Calculated properties

At the HSE06+D3(BJ) level, Sb3GaSe2S2Te2 (space group Cm) shows a calculated energy gap of 1.05 eV. Experimentally, GeSe2O6 (P21/c) has a band gap of 5.27 eV (powder, optical diffuse reflectance). According to DFT (r2SCAN), GeSe2O6 (space group P21/c) has a calculated energy gap of 4.74 eV. At the mBJ level, MnMgC2O6 (space group R-3) shows a calculated energy gap of 4.70 eV. At the DFT (PBEsol) level, Sr3GaPO3 (space group P63/mmc) shows a calculated energy gap of 0.66 eV. According to DFT (PBEsol), Li2TlGaS4 (space group I-4) has a calculated energy gap of 1.82 eV. According to DFT (PBEsol), ordered Ba0.5Sr0.5F2 (space group P4/nmm) (superlattice with a 2 + 2 repeat) has a calculated energy gap of 6.69 eV. According to WC, LiCaN (space group Pnma) has a calculated energy gap of 1.41 eV. According to HISS, ordered In0.5Ga0.5P0.5Sb0.5 (space group R3m) (in the unit cell of InAlPSb) has a calculated energy gap of 0.00 eV. According to GLLB-SC, BaMgAsH (space group P3m1) (on the lattice of BaMgSbH) has a calculated energy gap of 3.16 eV. At the evGW@r2SCAN level, ordered In0.75Ga0.25P0.5Sb0.5 (space group C2) (+2% biaxial strain parallel to (100)) shows a calculated energy gap of 0.70 eV. According to hybrid DFT (HSE06), NaIrS2 (space group R-3m) has a calculated energy gap of 1.36 eV. At the DFT (PBEsol) level, InGaSSe2 (space group Cc) (-1% biaxial strain parallel to (010)) shows a calculated energy gap of 0.96 eV. At the AM05 level, ordered PbMgS1.5Se0.5 (space group Pmm2) shows a calculated energy gap of 0.87 eV. At the M06-2X level, GaAl6Sb7 (space group R3m) shows a calculated energy gap of 3.44 eV. At the HSE06+D3 level, chlorine monofluoride (ClF) (space group P21/c) (external pressure of 4.5 GPa) shows a calculated energy gap of 3.82 eV. At the hybrid DFT (HSE06) level, MgScSi2 (space group P4/mmm) shows a calculated energy gap of 0.00 eV. At the DD-r2SCANH level, Cd2HgS3 (space group Cmc21) shows a calculated energy gap of 1.93 eV. At the GW (G0W0@r2SCAN) level, ordered Al2CS0.5Se0.5 (space group I-4) shows a calculated energy gap of 2.47 eV. According to N12-SX, Ga7P4Sb3 (space group R3m) has a calculated energy gap of 0.40 eV. At the PBEsol+DMFT level, Cr2PdNi3P3 (space group Amm2) shows a calculated energy gap of 0.00 eV. In the lab, In5P3As2 (alloy, F-43m) shows a band gap of 0.93 eV (film, 4 K, photoluminescence). According to HISS, In5P3As2 (space group Imm2) has a calculated energy gap of 1.25 eV. At the DD-RSH-CAM+SOC level, ordered Cs0.75Rb0.25AsH (space group P1) (external pressure of 2 GPa) shows a calculated energy gap of 1.73 eV. At the hybrid DFT (HSE06) level, MgVO2 (space group C2/m) (+2% [100] uniaxial strain) shows a calculated energy gap of 2.71 eV. According to HSE12s+SOC, WIr2In (space group P4/mmm) has a calculated energy gap of 0.00 eV. According to hybrid DFT (HSE06), Al2SnO5 (space group Cmcm) has a calculated energy gap of 5.10 eV. At the hybrid DFT (HSE06) level, Cs2CuAuBr6 (space group I4/mmm) (remark: doubtful: two programs disagree under PBEsol) shows a calculated energy gap of 1.44 eV. According to HSE06+D3, R-13 (CClF3) (space group Cmc21) (external pressure of 2 GPa) has a calculated energy gap of 8.80 eV. According to r2SCAN+rVV10, InAlSe2Te (space group Cm) (-0.8% biaxial strain in the (001) plane) has a calculated energy gap of 0.00 eV. In the lab, Sr2VO4 (I4/mmm) shows a band gap of 0.2 eV (film, optical conductivity). According to TPSS, α-Sr2VO4 has a calculated energy gap of 0.00 eV. According to DD-r2SCANH, Mg2CdHgTe4 (space group P3m1) (-2% biaxial strain in the (0001) plane) has a calculated energy gap of 1.55 eV. At the revTPSS level, Mg2NiAu3 (space group R-3m) shows a calculated energy gap of 0.00 eV. According to evGW0@PBEsol, HfZrPtS6 (space group P3m1) has a calculated energy gap of 1.47 eV.